Relaxed structures from a DFT study of Pb on Cd's site in CdS (P63mc)

They can include metastable forms and reference structures, such as a clean host or a free molecule. Learned potentials proposed many of the starting structures, and made any amorphous part.

A periodic cell (Cd23PbS24, charge +2), relaxed in r2SCAN+rVV10:
48
Lattice="8.2872 0 -6.7361 -4.1436 7.1769 -6.7361 4.1436 7.1769 6.7361" pbc="T T T"
Cd 2.022 8.335 -10.103
S 4.135 4.778 -7.576
S 2.073 8.362 -7.59
S 6.204 8.373 -7.589
Cd 4.074 2.428 -6.708
Cd 2.068 5.974 -6.728
Cd 6.128 6.019 -6.709
Cd 0.066 9.602 -6.723
Cd 4.133 9.56 -6.724
Cd 8.27 9.566 -6.726
Cd 6.211 13.063 -6.717
S 4.159 2.417 -4.189
S 8.3 2.401 -4.237
S -2.085 5.978 -4.192
S 2.078 6.003 -4.194
S 6.214 5.985 -4.202
S 0.009 9.58 -4.215
S 4.151 9.574 -4.205
S 8.279 9.568 -4.193
S 6.229 13.159 -4.21
Cd 0.015 4.793 -3.466
Cd 4.139 4.812 -3.367
Cd 8.287 4.867 -3.362
Cd -1.988 8.341 -3.364
Cd 2.086 8.393 -3.37
Cd 6.208 8.379 -3.366
Cd 8.279 11.949 -3.367
Cd 0.031 11.96 -3.375
Cd 4.162 11.953 -3.373
S 8.276 4.773 -0.852
S 2.055 1.188 -0.841
S -0.014 4.772 -0.831
S 4.13 4.779 -0.839
S 2.045 8.371 -0.832
S 6.22 8.357 -0.829
S 10.37 8.374 -0.831
S -0.007 11.952 -0.847
S 4.142 11.969 -0.835
Pb 0.001 2.39 -0.025
Cd 2.132 6.018 0.028
Cd 6.205 5.968 0.001
Cd 4.135 9.562 -0.031
Cd 2.06 13.064 0.026
S 2.092 5.973 2.547
S 6.238 5.974 2.537
S 4.152 9.572 2.533
Cd 2.072 8.382 3.267
Cd 6.228 8.366 3.261

A periodic cell (Cd23PbS24), relaxed in r2SCAN+rVV10:
48
Lattice="8.2872 0 -6.7361 -4.1436 7.1769 -6.7361 4.1436 7.1769 6.7361" pbc="T T T"
Cd 4.162 4.808 -10.125
Cd 2.054 8.373 -10.084
S 4.149 4.776 -7.592
S 2.079 8.344 -7.563
S 6.216 8.392 -7.561
Pb 8.254 2.372 -6.777
Cd 2.074 5.959 -6.756
Cd 4.133 9.556 -6.776
Cd 6.18 6.015 -6.734
Cd 0.049 9.567 -6.724
Cd 6.172 13.094 -6.73
S 4.175 2.412 -4.258
S -2.074 5.999 -4.256
S 2.111 5.999 -4.228
S 6.236 5.996 -4.206
S 0.022 9.573 -4.198
S 4.159 9.583 -4.235
S 8.278 9.597 -4.227
S 6.222 13.171 -4.204
S 8.307 2.403 -3.985
Cd 0.015 4.834 -3.453
Cd 4.172 4.787 -3.393
Cd 2.109 8.388 -3.387
Cd 6.218 8.392 -3.388
Cd 4.156 11.961 -3.388
Cd 8.311 4.836 -3.34
Cd -2.021 8.357 -3.348
S 10.123 8.227 -0.955
S 2.264 1.089 -0.932
S 4.125 4.761 -0.861
S -0.012 4.996 -0.944
S 6.145 8.344 -0.855
S 2.071 8.408 -0.853
S 4.171 11.921 -0.853
S -0.021 11.964 -0.851
S 8.237 4.767 -0.818
Cd 8.201 9.558 -0.052
Cd 2.09 13.096 -0.051
Cd 2.094 6.02 -0.047
Cd 6.177 5.966 -0.011
Cd -0.005 9.574 -0.018
Cd 4.127 9.561 0.022
S 2.087 5.968 2.481
S 6.22 5.969 2.516
S 4.155 9.578 2.56
Cd 2.05 8.36 3.281
Cd 6.268 8.369 3.295
Cd 4.147 4.79 3.354

A periodic cell (Cd23PbS24, charge +1, atomic moments summing to 0.7 μB), relaxed in r2SCAN+rVV10:
48
Lattice="8.2872 0 -6.7361 -4.1436 7.1769 -6.7361 4.1436 7.1769 6.7361" pbc="T T T"
Cd 4.148 4.785 -10.104
Cd 2.032 8.346 -10.086
S 4.137 4.779 -7.574
S 2.077 8.353 -7.569
S 6.208 8.384 -7.568
Cd 2.067 5.968 -6.735
Cd 6.15 6.019 -6.717
Cd 0.058 9.584 -6.719
Cd 4.132 9.56 -6.738
Cd 8.276 9.566 -6.732
Cd 6.195 13.079 -6.72
S 4.163 2.413 -4.213
S -2.08 5.986 -4.213
S 2.092 6 -4.205
S 6.219 5.991 -4.198
S 0.015 9.577 -4.2
S 4.154 9.576 -4.21
S 8.28 9.58 -4.203
S 6.225 13.159 -4.201
S 8.299 2.399 -4.075
Cd 0.015 4.81 -3.45
Cd 4.15 4.799 -3.37
Cd 2.094 8.388 -3.373
Cd 6.214 8.384 -3.371
Cd 0.019 11.964 -3.369
Cd 4.156 11.956 -3.375
Cd 8.295 4.852 -3.349
Cd -2.005 8.348 -3.35
S 2.189 1.12 -0.893
S -0.013 4.919 -0.888
S 10.23 8.292 -0.888
S 4.13 4.773 -0.84
S 8.26 4.771 -0.831
S 2.06 8.391 -0.838
S 6.187 8.353 -0.835
S 4.155 11.944 -0.838
S -0.012 11.954 -0.839
Pb -0.007 2.384 -0.021
Cd 2.115 6.022 0.001
Cd 6.196 5.968 -0.002
Cd 4.133 9.561 -0.003
Cd 8.212 9.583 0.001
Cd 2.075 13.079 -0.001
S 2.089 5.973 2.525
S 6.228 5.969 2.529
S 4.152 9.576 2.547
Cd 2.064 8.373 3.287
Cd 6.241 8.366 3.28

A periodic cell (Cd23PbS24), relaxed in r2SCAN+rVV10 with forces of up to 0.11 eV/Å left:
48
Lattice="8.2872 0 -6.7361 -4.1436 7.1769 -6.7361 4.1436 7.1769 6.7361" pbc="T T T"
S 4.122 4.77 -7.584
S 2.092 8.34 -7.582
S 6.19 8.389 -7.587
Cd 2.055 5.968 -6.747
Cd 6.146 6.019 -6.732
Cd 4.129 9.545 -6.745
Cd 0.066 9.56 -6.715
Cd 8.25 9.552 -6.744
Cd 6.144 13.075 -6.735
S 4.151 2.404 -4.234
S -2.107 5.972 -4.233
S 2.089 5.998 -4.218
S 6.203 5.983 -4.204
S 0.001 9.551 -4.19
S 4.14 9.563 -4.212
S 8.25 9.567 -4.214
S 6.193 13.144 -4.205
S 8.274 2.384 -4.115
Cd 6.189 1.176 -3.373
Cd -0.003 4.841 -3.425
Cd 4.139 4.779 -3.377
Cd 8.277 4.797 -3.378
Cd 10.305 8.341 -3.408
Cd -2.074 8.351 -3.375
Cd 2.086 8.379 -3.35
Cd 6.194 8.366 -3.355
Cd -0.014 11.94 -3.367
Cd 4.137 11.94 -3.355
Cd 8.267 11.954 -3.382
S 2.334 1.019 -0.934
S -0.024 5.028 -0.92
S 10.099 8.232 -0.9
S 8.225 4.737 -0.847
S 4.104 4.753 -0.843
S 6.125 8.322 -0.824
S 2.064 8.414 -0.82
S -0.039 11.946 -0.834
S 4.17 11.886 -0.823
Pb 0.004 2.344 -0.159
Cd 6.178 5.933 -0.007
Cd 2.089 6.025 -0.016
Cd 8.169 9.565 -0.019
Cd 2.082 13.053 -0.025
Cd 4.124 9.542 0.087
S 6.203 5.933 2.521
S 2.071 5.953 2.509
S 4.136 9.562 2.623
Cd 6.261 8.33 3.306

A periodic cell (Cd47PbS48, charge +2), relaxed in r2SCAN+rVV10:
96
Lattice="0 0 13.4722 12.4308 7.1769 0 0 14.3539 0" pbc="T T T"
Cd 2.154 6.03 0.03
Cd 6.214 5.98 0.004
Cd 8.201 9.614 0.031
Cd 2.066 13.056 0.029
Cd 6.209 13.157 0.004
Cd 10.268 13.205 0.03
Cd 12.429 16.74 0.004
Cd 4.228 16.793 0.025
Cd 10.354 20.231 0.027
S 0.006 2.394 2.517
S 4.155 2.41 2.535
S 2.09 5.98 2.539
S 6.228 5.988 2.528
S 0.005 9.562 2.528
S 4.15 9.571 2.515
S 8.291 9.585 2.539
S 2.065 13.15 2.537
S 6.212 13.164 2.528
S 10.348 13.156 2.538
S 8.293 16.749 2.514
S 10.374 20.325 2.536
Cd 4.173 4.802 3.388
Cd 0.003 4.883 3.392
Cd 10.286 8.326 3.391
Cd 2.084 8.392 3.371
Cd 6.205 8.374 3.371
Cd 0.004 11.935 3.389
Cd 4.157 11.95 3.369
Cd 8.265 11.977 3.39
Cd 2.164 15.506 3.391
Cd 6.239 15.55 3.369
Cd 10.357 15.568 3.37
Cd 8.282 19.128 3.37
S 2.071 1.202 5.903
S 0.003 4.781 5.904
S 4.147 4.787 5.91
S 8.29 4.787 5.896
S 2.075 8.378 5.896
S 6.218 8.375 5.896
S 10.369 8.379 5.903
S 0.002 11.963 5.911
S 4.147 11.963 5.895
S 8.29 11.964 5.912
S 6.22 15.552 5.895
S 10.362 15.552 5.896
Cd 0.005 2.395 6.729
Cd 2.085 5.995 6.718
Cd 6.223 5.985 6.721
Cd 0.003 9.566 6.722
Cd 4.148 9.572 6.722
Cd 8.277 9.573 6.719
Cd 2.079 13.146 6.718
Cd 6.214 13.162 6.722
Cd 10.353 13.17 6.722
Cd 8.291 16.749 6.72
Cd 4.163 16.752 6.719
Cd 10.357 20.325 6.72
S 0.007 2.395 9.285
S 2.09 5.992 9.265
S 6.226 5.986 9.256
S 0.004 9.564 9.257
S 4.15 9.572 9.259
S 8.281 9.577 9.266
S 2.077 13.147 9.266
S 6.214 13.163 9.257
S 10.355 13.164 9.269
S 8.294 16.749 9.258
S 4.161 16.754 9.267
S 10.362 20.328 9.267
Cd 0.01 4.811 9.984
Cd 10.345 8.368 9.983
Cd 2.099 15.539 9.981
Cd 4.166 4.796 10.069
Cd 2.08 8.391 10.076
Cd 6.208 8.37 10.077
Cd 0.002 11.945 10.065
Cd 4.159 11.954 10.077
Cd 8.275 11.973 10.068
Cd 6.236 15.548 10.074
Cd 10.361 15.564 10.076
Cd 8.282 19.132 10.074
S 2.069 1.196 12.632
S -0.001 4.783 12.633
S 4.141 4.785 12.612
S 8.277 4.79 12.617
S 2.062 8.372 12.619
S 6.218 8.363 12.619
S 10.359 8.371 12.633
S 4.144 11.968 12.619
S 8.281 11.959 12.613
S 6.21 15.54 12.618
S 10.367 15.548 12.619
S 12.427 19.133 12.61
Pb 0 2.391 13.452
Cd 4.144 9.568 13.46
Cd 8.287 16.744 13.459

A periodic cell (Cd47PbS48), relaxed in r2SCAN+rVV10:
96
Lattice="0 0 13.4722 12.4308 7.1769 0 0 14.3539 0" pbc="T T T"
Cd 6.19 5.974 0.006
Cd 4.119 9.572 0.012
Cd 6.213 13.147 -0.001
Cd 10.315 13.212 0.009
Cd 4.208 16.736 0.012
Cd 8.276 16.734 0.022
Cd 10.303 20.261 0.012
S 2.073 5.987 2.526
S 6.215 5.987 2.54
S 10.36 5.99 2.543
S 0 9.577 2.532
S 4.144 9.576 2.541
S 8.295 9.566 2.523
S 2.074 13.165 2.521
S 6.22 13.158 2.533
S 10.366 13.159 2.539
S 4.151 16.747 2.543
S 8.293 16.749 2.552
S 0.011 2.401 2.759
Cd 0.011 4.832 3.424
Cd 4.141 4.793 3.366
Cd 8.284 4.789 3.37
Cd 2.071 8.381 3.357
Cd 6.218 8.382 3.361
Cd 10.333 8.366 3.422
Cd 0.007 11.97 3.359
Cd 4.143 11.969 3.357
Cd 8.29 11.954 3.355
Cd 2.112 15.528 3.419
Cd 6.228 15.545 3.371
Cd 10.365 15.555 3.368
S 4.15 4.796 5.898
S 8.279 4.784 5.901
S 2.071 8.389 5.889
S 6.213 8.374 5.894
S 0.003 11.965 5.891
S 4.151 11.966 5.89
S 8.285 11.967 5.887
S 6.231 15.548 5.902
S 10.36 15.566 5.9
S 0.005 4.811 5.958
S 10.342 8.37 5.959
S 2.094 15.543 5.955
Cd 0.004 2.395 6.743
Cd 2.092 6.005 6.728
Cd 6.219 5.988 6.737
Cd 0.001 9.578 6.728
Cd 4.146 9.576 6.719
Cd 8.268 9.583 6.73
Cd 2.078 13.141 6.729
Cd 6.219 13.158 6.729
Cd 10.342 13.177 6.723
Cd 4.17 16.759 6.723
Cd 8.29 16.753 6.743
Cd 10.356 20.317 6.725
S 0.006 2.396 9.295
S 4.174 2.418 9.252
S 2.104 5.998 9.258
S 6.227 5.992 9.271
S 0.001 9.573 9.263
S 4.147 9.577 9.251
S 8.263 9.596 9.258
S 2.066 13.135 9.258
S 6.216 13.168 9.264
S 10.334 13.179 9.25
S 8.29 16.755 9.276
S 10.359 20.306 9.251
Cd 0.002 4.833 10.028
Cd 10.328 8.355 10.021
Cd 2.118 15.539 10.036
Cd 4.161 4.796 10.107
Cd 8.284 4.787 10.115
Cd 2.076 8.39 10.09
Cd 6.21 8.381 10.096
Cd 4.15 11.963 10.087
Cd 8.283 11.978 10.106
Cd 6.224 15.554 10.104
Cd 10.361 15.562 10.102
Cd 12.427 19.136 10.104
S 10.107 8.228 12.533
S 4.122 4.77 12.648
S 2.06 8.424 12.623
S 6.143 8.351 12.626
S 4.173 11.928 12.621
S 8.287 11.952 12.646
S 12.418 12.191 12.551
S 2.269 15.43 12.555
S 6.253 15.524 12.635
S 10.336 15.588 12.634
S 8.231 19.095 12.64
S 12.413 19.145 12.645
Pb 12.399 9.549 13.433
Cd 2.093 6.042 13.458
Cd 8.189 9.56 13.457
Cd 2.096 13.088 13.455
Cd 12.412 16.75 13.47

A periodic cell (Cd47PbS48, charge +1, atomic moments summing to 0.7 μB), relaxed in r2SCAN+rVV10:
96
Lattice="0 0 13.4722 12.4308 7.1769 0 0 14.3539 0" pbc="T T T"
Cd 2.118 6.032 0.004
Cd 8.203 9.584 0.004
Cd 2.08 13.075 0.003
Cd 10.291 13.205 0.012
Cd 4.21 16.762 0.009
Cd 10.331 20.251 0.011
S 4.145 2.397 2.529
S 2.074 5.978 2.526
S 6.222 5.984 2.524
S 0 9.566 2.524
S 4.146 9.57 2.523
S 8.294 9.571 2.525
S 2.066 13.161 2.524
S 6.212 13.159 2.524
S 10.356 13.152 2.531
S 8.29 16.747 2.526
S 10.365 20.336 2.529
S 0.005 2.394 2.637
Cd 4.155 4.794 3.366
Cd 8.281 4.78 3.368
Cd 0.002 4.85 3.4
Cd 10.31 8.344 3.399
Cd 2.075 8.384 3.363
Cd 6.211 8.372 3.363
Cd 0.003 11.951 3.368
Cd 4.147 11.958 3.362
Cd 8.276 11.963 3.369
Cd 2.131 15.519 3.4
Cd 6.228 15.545 3.367
Cd 10.359 15.559 3.368
S 0.002 4.789 5.922
S 4.144 4.787 5.894
S 8.283 4.784 5.898
S 2.069 8.38 5.893
S 6.213 8.371 5.894
S 10.359 8.375 5.922
S 0 11.963 5.896
S 4.148 11.963 5.892
S 8.287 11.961 5.897
S 6.221 15.546 5.896
S 2.075 15.55 5.922
S 10.361 15.555 5.897
Cd 0.002 2.395 6.735
Cd 2.085 5.995 6.72
Cd 6.215 5.982 6.725
Cd 0 9.571 6.726
Cd 4.144 9.571 6.719
Cd 8.273 9.574 6.72
Cd 2.075 13.143 6.72
Cd 6.215 13.157 6.726
Cd 10.348 13.168 6.721
Cd 8.288 16.747 6.726
Cd 4.161 16.753 6.719
Cd 10.356 20.322 6.72
S 0.004 2.395 9.294
S 4.16 2.404 9.259
S 2.091 5.989 9.262
S 6.224 5.984 9.26
S 4.145 9.571 9.253
S 8.275 9.58 9.26
S 2.068 13.142 9.26
S 6.211 13.162 9.261
S 10.345 13.163 9.26
S 8.29 16.747 9.261
S 12.429 16.74 9.261
S 10.362 20.322 9.259
Cd 0.005 4.819 10.01
Cd 10.336 8.362 10.008
Cd 2.103 15.535 10.007
Cd 4.159 4.792 10.085
Cd 2.075 8.386 10.078
Cd 6.207 8.372 10.077
Cd 4.15 11.956 10.078
Cd 8.277 11.969 10.083
Cd 6.226 15.549 10.082
Cd 10.357 15.556 10.083
Cd 8.285 19.133 10.081
Cd 12.428 19.126 10.081
S 4.124 4.774 12.626
S 8.259 4.772 12.62
S 10.237 8.3 12.583
S 2.061 8.391 12.617
S 6.189 8.354 12.616
S 4.154 11.949 12.617
S 8.286 11.951 12.625
S 12.422 12.087 12.586
S 2.178 15.48 12.584
S 6.224 15.533 12.62
S 10.353 15.562 12.621
S 12.421 19.142 12.624
Pb 12.424 9.563 13.437
Cd 6.202 5.973 13.466
Cd 4.136 9.566 13.466
Cd 6.209 13.151 13.467
Cd 8.28 16.741 13.469
Cd 12.422 16.743 13.467

A periodic cell (Cd23PbS24, charge +2), relaxed in HSE06:
48
Lattice="8.2872 0 -6.7361 -4.1436 7.1769 -6.7361 4.1436 7.1769 6.7361" pbc="T T T"
Cd 2.015 8.328 -10.102
S 4.131 4.78 -7.575
S 2.071 8.364 -7.592
S 6.204 8.371 -7.59
Cd 4.066 2.434 -6.705
Cd 2.065 5.977 -6.728
Cd 6.123 6.021 -6.709
Cd 0.072 9.608 -6.719
Cd 4.133 9.561 -6.723
Cd 8.271 9.562 -6.726
Cd 6.211 13.056 -6.715
S 4.155 2.414 -4.188
S 8.298 2.4 -4.25
S -2.08 5.977 -4.19
S 2.078 6.002 -4.195
S 6.21 5.99 -4.204
S 0.014 9.581 -4.212
S 4.151 9.574 -4.203
S 8.279 9.568 -4.193
S 6.227 13.153 -4.21
Cd 0.017 4.79 -3.476
Cd 4.139 4.811 -3.368
Cd 8.284 4.874 -3.364
Cd -1.982 8.341 -3.364
Cd 2.089 8.391 -3.367
Cd 6.207 8.381 -3.363
Cd 8.281 11.948 -3.367
Cd 0.032 11.962 -3.373
Cd 4.159 11.952 -3.369
S 8.278 4.773 -0.854
S 2.045 1.196 -0.836
S -0.01 4.758 -0.829
S 4.137 4.782 -0.84
S 2.048 8.367 -0.83
S 6.221 8.358 -0.827
S 10.377 8.381 -0.829
S -0.007 11.948 -0.844
S 4.141 11.969 -0.831
Pb -0.001 2.387 -0.024
Cd 2.142 6.019 0.031
Cd 6.21 5.969 0.003
Cd 4.136 9.562 -0.036
Cd 2.059 13.057 0.029
S 2.091 5.977 2.549
S 6.237 5.975 2.538
S 4.152 9.574 2.525
Cd 2.074 8.386 3.259
Cd 6.223 8.367 3.253

A periodic cell (Cd23PbS24, charge +1, net moment 1 μB), relaxed in HSE06 with forces of up to 0.14 eV/Å left:
48
Lattice="8.2872 0 -6.7361 -4.1436 7.1769 -6.7361 4.1436 7.1769 6.7361" pbc="T T T"
Cd 4.148 4.786 -10.106
Cd 2.036 8.35 -10.086
S 4.142 4.777 -7.575
S 2.076 8.356 -7.568
S 6.21 8.382 -7.568
Cd 2.07 5.969 -6.736
Cd 6.155 6.016 -6.716
Cd 0.054 9.583 -6.718
Cd 4.134 9.561 -6.739
Cd 8.277 9.569 -6.734
Cd 6.195 13.083 -6.718
S 4.165 2.41 -4.215
S -2.08 5.989 -4.214
S 2.091 5.997 -4.205
S 6.221 5.987 -4.198
S 0.01 9.576 -4.201
S 4.152 9.575 -4.21
S 8.281 9.579 -4.203
S 6.225 13.162 -4.201
S 8.297 2.398 -4.124
Cd 0.013 4.81 -3.447
Cd 4.15 4.796 -3.37
Cd 8.294 4.845 -3.35
Cd -2.012 8.352 -3.35
Cd 2.091 8.387 -3.372
Cd 6.213 8.383 -3.37
Cd 0.016 11.964 -3.37
Cd 4.156 11.956 -3.373
S 2.156 1.14 -0.879
S -0.014 4.881 -0.875
S 10.264 8.31 -0.876
S 4.128 4.771 -0.839
S 8.262 4.772 -0.832
S 2.062 8.389 -0.834
S 6.189 8.354 -0.833
S 4.155 11.946 -0.836
S -0.012 11.96 -0.839
Pb -0.006 2.385 -0.03
Cd 2.111 6.018 -0.001
Cd 6.197 5.967 -0.002
Cd 4.135 9.562 0.001
Cd 8.217 9.582 -0.003
Cd 2.076 13.084 -0.002
S 2.085 5.971 2.523
S 6.226 5.971 2.531
S 4.151 9.575 2.555
Cd 2.063 8.371 3.289
Cd 6.241 8.367 3.285

A periodic cell (Cd23PbS24), relaxed in HSE06:
48
Lattice="8.2872 0 -6.7361 -4.1436 7.1769 -6.7361 4.1436 7.1769 6.7361" pbc="T T T"
Cd 4.162 4.808 -10.125
Cd 2.054 8.373 -10.084
S 4.149 4.776 -7.592
S 2.079 8.344 -7.563
S 6.216 8.392 -7.561
Pb 8.254 2.372 -6.777
Cd 2.074 5.959 -6.756
Cd 4.133 9.556 -6.776
Cd 6.18 6.015 -6.734
Cd 0.049 9.567 -6.724
Cd 6.172 13.094 -6.73
S 4.175 2.412 -4.258
S -2.074 5.999 -4.256
S 2.111 5.999 -4.228
S 6.236 5.996 -4.206
S 0.022 9.573 -4.198
S 4.159 9.583 -4.235
S 8.278 9.597 -4.227
S 6.222 13.171 -4.204
S 8.307 2.403 -3.985
Cd 0.015 4.834 -3.453
Cd 4.172 4.787 -3.393
Cd 2.109 8.388 -3.387
Cd 6.218 8.392 -3.388
Cd 4.156 11.961 -3.388
Cd 8.311 4.836 -3.34
Cd -2.021 8.357 -3.348
S 10.123 8.227 -0.955
S 2.264 1.089 -0.932
S 4.125 4.761 -0.861
S -0.012 4.996 -0.944
S 6.145 8.344 -0.855
S 2.071 8.408 -0.853
S 4.171 11.921 -0.853
S -0.021 11.964 -0.851
S 8.237 4.767 -0.818
Cd 8.201 9.558 -0.052
Cd 2.09 13.096 -0.051
Cd 2.094 6.02 -0.047
Cd 6.177 5.966 -0.011
Cd -0.005 9.574 -0.018
Cd 4.127 9.561 0.022
S 2.087 5.968 2.481
S 6.22 5.969 2.516
S 4.155 9.578 2.56
Cd 2.05 8.36 3.281
Cd 6.268 8.369 3.295
Cd 4.147 4.79 3.354

A periodic cell (Cd23PbS24, charge +2), relaxed in DD-RSH-CAM with forces of up to 0.17 eV/Å left:
48
Lattice="8.2872 0 -6.7361 -4.1436 7.1769 -6.7361 4.1436 7.1769 6.7361" pbc="T T T"
Cd 2.019 8.33 -10.105
S 4.132 4.779 -7.575
S 2.07 8.365 -7.593
S 6.204 8.37 -7.591
Cd 4.072 2.433 -6.706
Cd 2.066 5.978 -6.728
Cd 6.127 6.017 -6.711
Cd 0.068 9.606 -6.721
Cd 4.134 9.561 -6.724
Cd 8.27 9.563 -6.727
Cd 6.212 13.062 -6.718
S 8.298 2.399 -4.273
S 4.155 2.413 -4.188
S -2.08 5.978 -4.19
S 2.076 6.001 -4.193
S 6.211 5.988 -4.205
S 0.012 9.58 -4.213
S 4.151 9.574 -4.202
S 8.28 9.567 -4.192
S 6.228 13.155 -4.211
Cd 0.016 4.789 -3.472
Cd 4.139 4.811 -3.368
Cd 8.284 4.869 -3.367
Cd -1.987 8.343 -3.367
Cd 2.088 8.391 -3.366
Cd 6.207 8.38 -3.363
Cd 8.281 11.948 -3.367
Cd 0.031 11.962 -3.373
Cd 4.16 11.953 -3.368
S 8.279 4.774 -0.856
S 2.026 1.208 -0.829
S -0.01 4.736 -0.823
S 4.135 4.781 -0.839
S 2.047 8.366 -0.828
S 6.223 8.358 -0.825
S 10.396 8.392 -0.823
S -0.007 11.95 -0.844
S 4.14 11.971 -0.829
Pb -0.002 2.387 -0.024
Cd 2.138 6.015 0.03
Cd 6.21 5.968 0.003
Cd 4.136 9.562 -0.036
Cd 2.057 13.063 0.029
S 2.09 5.976 2.549
S 6.237 5.977 2.539
S 4.152 9.574 2.528
Cd 2.075 8.386 3.263
Cd 6.222 8.368 3.258

A periodic cell (Cd23PbS24, charge +1, net moment 1 μB), relaxed in DD-RSH-CAM:
48
Lattice="8.2872 0 -6.7361 -4.1436 7.1769 -6.7361 4.1436 7.1769 6.7361" pbc="T T T"
Cd 4.147 4.785 -10.106
Cd 2.035 8.348 -10.086
S 4.141 4.778 -7.575
S 2.078 8.356 -7.569
S 6.21 8.384 -7.568
Cd 2.071 5.97 -6.736
Cd 6.152 6.02 -6.715
Cd 0.059 9.585 -6.717
Cd 4.135 9.562 -6.737
Cd 8.278 9.57 -6.734
Cd 6.194 13.079 -6.717
S 4.164 2.41 -4.214
S -2.08 5.989 -4.213
S 2.091 5.999 -4.204
S 6.219 5.989 -4.197
S 0.012 9.576 -4.198
S 4.152 9.575 -4.208
S 8.278 9.578 -4.202
S 6.223 13.159 -4.199
S 8.297 2.398 -4.116
Cd 0.012 4.81 -3.452
Cd 4.15 4.797 -3.371
Cd 2.092 8.387 -3.37
Cd 6.211 8.383 -3.369
Cd 0.016 11.964 -3.371
Cd 4.155 11.955 -3.372
Cd 8.293 4.847 -3.349
Cd -2.01 8.352 -3.349
S 2.165 1.136 -0.882
S -0.013 4.891 -0.879
S 10.256 8.305 -0.88
S 4.131 4.772 -0.84
S 8.262 4.771 -0.832
S 2.061 8.389 -0.834
S 6.19 8.353 -0.833
S 4.157 11.946 -0.835
S -0.011 11.958 -0.84
Pb -0.006 2.385 -0.031
Cd 2.115 6.02 -0.001
Cd 6.198 5.967 -0.001
Cd 4.135 9.562 -0.001
Cd 8.214 9.584 -0.002
Cd 2.077 13.081 -0.001
S 2.085 5.97 2.524
S 6.227 5.97 2.532
S 4.151 9.575 2.551
Cd 2.061 8.371 3.284
Cd 6.241 8.366 3.281

A periodic cell (Cd23PbS24), relaxed in DD-RSH-CAM:
48
Lattice="8.2872 0 -6.7361 -4.1436 7.1769 -6.7361 4.1436 7.1769 6.7361" pbc="T T T"
Cd 4.162 4.808 -10.125
Cd 2.054 8.373 -10.084
S 4.149 4.776 -7.592
S 2.079 8.344 -7.563
S 6.216 8.392 -7.561
Pb 8.254 2.372 -6.777
Cd 2.074 5.959 -6.756
Cd 4.133 9.556 -6.776
Cd 6.18 6.015 -6.734
Cd 0.049 9.567 -6.724
Cd 6.172 13.094 -6.73
S 4.175 2.412 -4.258
S -2.074 5.999 -4.256
S 2.111 5.999 -4.228
S 6.236 5.996 -4.206
S 0.022 9.573 -4.198
S 4.159 9.583 -4.235
S 8.278 9.597 -4.227
S 6.222 13.171 -4.204
S 8.307 2.403 -3.985
Cd 0.015 4.834 -3.453
Cd 4.172 4.787 -3.393
Cd 2.109 8.388 -3.387
Cd 6.218 8.392 -3.388
Cd 4.156 11.961 -3.388
Cd 8.311 4.836 -3.34
Cd -2.021 8.357 -3.348
S 10.123 8.227 -0.955
S 2.264 1.089 -0.932
S 4.125 4.761 -0.861
S -0.012 4.996 -0.944
S 6.145 8.344 -0.855
S 2.071 8.408 -0.853
S 4.171 11.921 -0.853
S -0.021 11.964 -0.851
S 8.237 4.767 -0.818
Cd 8.201 9.558 -0.052
Cd 2.09 13.096 -0.051
Cd 2.094 6.02 -0.047
Cd 6.177 5.966 -0.011
Cd -0.005 9.574 -0.018
Cd 4.127 9.561 0.022
S 2.087 5.968 2.481
S 6.22 5.969 2.516
S 4.155 9.578 2.56
Cd 2.05 8.36 3.281
Cd 6.268 8.369 3.295
Cd 4.147 4.79 3.354
